Simulation summary

Within PBEsol, hexagonal diamond tin (remark: doubtful) is found to have a density of states N(E) averaged over approximately EF ± 0.2 eV of 0.055 states/eV per atom.
Within PBEsol, titanium monoboride [Pnma, #62] is found to have an average volume per atom of 10 A^3/atom. Experiment gives it a volume of 10.67 Å³/atom (diffraction).
lithium borocarbide [P6_3/mmc, #194] (under 3 GPa) was studied in PBE+D3, where its computed electronic band gap equals 0.9 eV.
Within r2SCAN, AgAl [P2/m, #10] is found to have a density of states N(E) averaged over approximately EF ± 0.2 eV of 0.311 states/eV per atom.
B2NAs [P-4m2, #115] (under uniaxial strain of -3% in the [110] direction) was studied in PET-OMat-S (machine-learned potential), where its average volume per atom equals 10 A^3/atom.
Within r2SCAN, L11 PtCu [R-3m] (+2% biaxial strain in the (0001) plane) (remark: without LO-TO splitting) is found to have a highest-frequency Γ mode without LO–TO splitting of 242 cm-1.
Within revPBE, HgGa2 [Fm-3m, #225] is found to have an average volume per atom of 24 A^3/atom.
ordered Nb0.25Ta0.75 [P4/mmm, #123] was studied in r2SCAN, where its bulk modulus B equals 195 GPa.
AlIrAgCu [P3m1, #156] was studied in PET-MAD-S 1.6 (machine-learned potential) (remark: without LO-TO splitting), where its highest-frequency Γ mode without LO–TO splitting equals 388 cm-1.
α′-Ag3In [Pm-3m] (-1.5% biaxial strain in the (001) plane, other dimensions held) was studied in MACE-MPA-0 (machine-learned potential), where its elastic strain energy equals 4.276 meV atom⁻¹ and its mean in-plane stress σ∥ (positive = tensile) equals -2.520 GPa.
Within PBEsol, Ta2Be [I4/mcm, #140] is found to have a density of states N(E) averaged over approximately EF ± 0.2 eV of 0.696 states/eV per atom, an isotropically averaged Drude plasma energy of 4.359 eV, an ωp (basal plane) of 3.873 eV, a ħω_p,c of 5.196 eV, a ⟨ρλ⟩ (orientational average) of 10.49 10⁻¹⁶ Ω m² and a ρλ figure of merit for basal-plane transport of 13.58 10⁻¹⁶ Ω m².
Within PW91, TiRu3Al2 [P-3m1, #164] is found to have a formation energy from the elements of -0.7 eV/atom.
Within PBEsol, CuPt-ordered In2PAs [R3m] (remark: without LO-TO splitting) is found to have a highest-frequency Γ mode without LO–TO splitting of 301 cm-1.
WNi [Pm-3m, #221] (in the unit cell of WMo) was studied in revPBE, where its net magnetization equals 0.0 μB/atom.
Within CHGNet 0.3.0 (machine-learned potential), ordered Mg0.5Zn0.5O [P-4m2, #115] (-1% biaxial strain parallel to (100)) is found to have an average volume per atom of 12 A^3/atom.
Within PBEsol, ordered Sc0.5Al0.5N [P-4m2, #115] (-1.6% biaxial strain parallel to (001)) is found to have an elastic modulus C33 of 262.1 GPa, an elastic modulus C44 of 61.55 GPa, an elastic strain energy of 3.813 meV atom⁻¹, a mean in-plane stress σ∥ (positive = tensile) of -3.164 GPa, a ν (Hill average) of 0.364 and a polycrystalline longitudinal sound velocity of 8.511 km/s.
aluminum [I4/mmm, #139] was studied in r2SCAN, where its cell length a equals 2.807 Å, its lattice constant c equals 4.037 Å, its calculated density equals 2.818 g/cm^3, its avg. NN distance rNN equals 2.807 Å and its average distance from Al to its 12 nearest neighbors equals 2.823 Å. In the lab, Al (Fm-3m) shows a density of 2.7 g/cm³ (cast).
ordered CdS0.5Te0.5 [P-4m2, #115] was studied in PBE, where its computed electronic band gap equals 0.5 eV.
Within r2SCAN, Ta [Im-3m] is found to have a density of states N(E) averaged over approximately EF ± 0.2 eV of 1.264 states/eV per atom and a mean Fermi velocity ⟨vF⟩ of 6.124 10⁵ m/s.
Within PET-OMat-S (machine-learned potential), TaRe2 [P-3m1] is found to have an elastic modulus C44 of 123.0 GPa, a ν (Hill average) of 0.315, a polycrystalline longitudinal sound velocity of 4.823 km/s, a speed of sound (shear waves, polycrystal) of 2.508 km/s and a Debye temperature derived from elastic moduli of 331.6 K.
antifluorite disodium oxide was studied in PBE, where its average volume per atom equals 15 A^3/atom. In experiments on it, the volume is 14.25 Å³/atom (diffraction).
Within RPBE, layered lithium cobaltate (biaxially strained by +1.5% in the (0001) plane, cell otherwise fixed) is found to have a lowest optical phonon frequency at Γ (imaginary shown as negative) of 219.2 cm-1.
Within PBEsol, NaS4I [I4_1/amd, #141] (remark: without LO-TO splitting) is found to have a highest-frequency Γ mode without LO–TO splitting of 631 cm-1.
Within HSE06@PBE, zincblende beryllium selenide is found to have a computed electronic band gap of 3.4 eV. Experimentally, it has a band gap of 4.2 eV.